HSEsol run on vacancy-ordered double perovskite Rb2TeCl6 (Fm-3m) finished: mean atomic volume = 29.8 Å³/atom; vs measured: volume = 29.77 Å³/atom (diffraction)
DFT (r2SCAN) run on LiSn2Te3 (C2/c) finished: mean atomic volume = 29.4 Å³/atom
DFT (r2SCAN) run on Ca2Ir2Al (C2/c), no spin finished: mean atomic volume = 20.8 Å³/atom
DFT (r2SCAN) run on zirconium chromium iron germanide (Zr2CrFeGe2) (P21/m) finished: mean atomic volume = 16.7 Å³/atom
DFT (r2SCAN) run on lithium niobium oxide (LiNb2O4) (Pnnm) finished: mean atomic volume = 11.2 Å³/atom
r2SCAN+rVV10 run on HfSeS (P3m1) finished: mean atomic volume = 23.8 Å³/atom
r2SCAN+U run on NiCrO5As (C2/c) finished: mean atomic volume = 11.5 Å³/atom
hybrid DFT (HSE06) run on RbPtTl3Pb intermetallic (Pmm2) finished: mean atomic volume = 35.8 Å³/atom
hybrid DFT (HSE06) run on copper beryllium aluminum selenide (CuBe2AlSe4) (P2221) finished: mean atomic volume = 19.4 Å³/atom
hybrid DFT (HSE06) run on Cs2KLuF6 (Fm-3m) finished: mean atomic volume = 21.2 Å³/atom
hybrid DFT (HSE06) run on sodium rhenium oxide (NaReO4) (Cmcm) finished: mean atomic volume = 17.4 Å³/atom
DFT (r2SCAN) run on Hf3W2Ge3C (P63/mcm) finished: mean atomic volume = 15.5 Å³/atom
r2SCAN+rVV10 run on strontium magnesium sulfide (Sr2MgS3) (P-3m1) finished: mean atomic volume = 23.7 Å³/atom
DFT (r2SCAN) run on cesium bismuth fluoride (CsBiF6) (Fm-3m) finished: mean atomic volume = 31.1 Å³/atom; vs measured: CsBiF6 (R-3): volume = 18.78 Å³/atom (diffraction)
DFT (r2SCAN) run on CsCu4Se4 (I4/m) finished: mean atomic volume = 22.4 Å³/atom
DFT (r2SCAN) run on Zr4CdIn2 intermetallic (Cmmm) finished: mean atomic volume = 22.0 Å³/atom